Task: estimate the r2SCAN result for the (001) facet of TaPt2 in Cmcm (4.7 Å film).
Answer: average nearest-neighbour interatomic distance 2.599 angstrom, film thickness measured between the outermost atomic centers 2.283 angstrom and min. internuclear distance 2.599 angstrom

Task: estimate the r2SCAN result for the (100) facet of HfZrCoSi2 in I-4m2 (5.7 Å film) (remark: doubtful).
Answer: workfunction 3.9 eV

Task: estimate the PBEsol+DMFT result for Mn2Fe5Co in I4mm.
Answer: maximum PM-phase persistent d-shell moment 2.164 μ_B and maximum equal-time d-shell moment 2.789 μ_B

Task: estimate the r2SCAN result for Zr at the Hf position (Zr_{Hf}) in Hf2NbMo3 in R-3m (1 in 8).
Answer: energy of substitution 0.1 eV

Task: estimate the LDA result for ZnTe in F-43m.
Answer: atomic volume 27 Å³ per atom
In the lab, it shows a volume of 28.22 Å³/atom (diffraction).

Task: estimate the r2SCAN result for Ti3CuPt2 in P4/mmm.
Answer: elastic stiffness constant C33 263.5 GPa, elastic stiffness constant C44 103.7 GPa, ν_VRH 0.331, longitudinal wave speed cL in a polycrystal 5.016 km s⁻¹, aggregate shear-wave velocity VS 2.519 km s⁻¹ and Debye temperature from elastic wave velocities 341.8 K

Q: What does HSE06 give for orthorhombic LaGaO3 in Pnma?
A: The formation energy from the elements is -2.8 eV per atom.

Task: estimate the LDA result for As at the Sb position (As_{Sb}) in half-Heusler LuPtSb (1 in 8) (remark: doubtful: it includes the strain energy of another functional's geometry).
Answer: energy of substitution 0.4 eV

Task: estimate the HSE06 result for Ni at the Ir position (Ni_{Ir}) (next to 12 Ir) in NbIr7 in Fm-3m (1 in 28).
Answer: N(E) within ~0.4 eV of EF 0.539 states/eV per atom

Task: estimate the r2SCAN result for MgCd3HgTe5 in Cm.
Answer: directionally averaged hole effective mass (harmonic mean) 0.223 m_0

Task: estimate the r2SCAN result for Mg at the In position (Mg_{In}) (6-fold site) in Sr2In in P31m (1 in 9).
Answer: N(E) within ~0.4 eV of EF 0.887 states/eV per atom

Task: estimate the HSEsol result for W at the Mo position (W_{Mo}) in Nb3MoRu in C2/c (1 in 6).
Answer: N(E) within ~0.4 eV of EF 0.336 states/eV per atom

Task: estimate the EV93 result for Se4TeO in C2 (remark: doubtful).
Answer: mean high-frequency relative permittivity 11.21, photon energy at which the absorption coefficient reaches 10 μm⁻¹ 1.636 eV, index of refraction at 589 nm 4.403 and n_avg (long-wavelength limit, mean over directions) 3.348

Task: estimate the r2SCAN+SOC result for a neutral vacancy on the Ti sublattice (V_{Ti}) (site 3 of 3) in Ti3Nb2CN4 in I4mm (50-atom cell, from the pure elements) (remark: doubtful: it includes the strain energy of another functional's geometry).
Answer: formation energy 2.7 eV

Task: estimate the r2SCAN result for Ti3GaC in C2/m.
Answer: N(E) within ~0.2 eV of EF 0.686 states/eV per atom

Task: estimate the HSE06 result for the (11-20) facet of Ta2AlC MAX phase (4.6 Å film).
Answer: workfunction 3.9 eV

Task: estimate the HSEsol result for the (010) surface of La2ScTiO6 in P21/c (5.7 Å film).
Answer: calculated bandgap energy 1.6 eV

Q: What does HSE06 give for AgNCO in R-3?
A: The calculated maximum gap around the Fermi energy is 4.229 eV and the calculated ε(lowest unoccupied) − ε(highest occupied) is 4.229 eV.

Q: What does rev-vdW-DF2 give for a 2D slab of Hf2S2SeTe in Pm (2 layers) (remark: doubtful)?
A: The workfunction is 5.3 eV.

Task: estimate the SevenNet-0 (machine-learned potential) result for Rb2KAs in P6_3/mmc.
Answer: elastic stiffness constant C44 7.93 GPa, ν_VRH 0.242, longitudinal wave speed cL in a polycrystal 2.758 km s⁻¹, aggregate shear-wave velocity VS 1.609 km s⁻¹ and Debye temperature from elastic wave velocities 152.4 K

Q: What does PBEsol give for a (110) surface slab of ScPt2In (about 9 Å thick, with Mg for the outermost In) (remark: doubtful)?
A: The N(E) within ~0.2 eV of EF is 0.542 states/eV per atom.

Task: estimate the rVV10 result for a 2D slab of Bi5SbS3Te6 in Cm (2 layers) (remark: doubtful).
Answer: valence band maximum below the vacuum level 4.9 eV

Task: estimate the PBEsol result for RhCo3 in Pm-3m.
Answer: elastic stiffness constant C12 184.2 GPa, elastic stiffness constant C44 163.4 GPa, largest local magnetic moment (spin contribution) 1.678 μ_B, ν_VRH 0.288, longitudinal wave speed cL in a polycrystal 6.055 km s⁻¹ and aggregate shear-wave velocity VS 3.303 km s⁻¹

Q: What does PBEsol give for BaSrMgHgN in Pmmm?
A: The atomic volume is 25 Å³ per atom.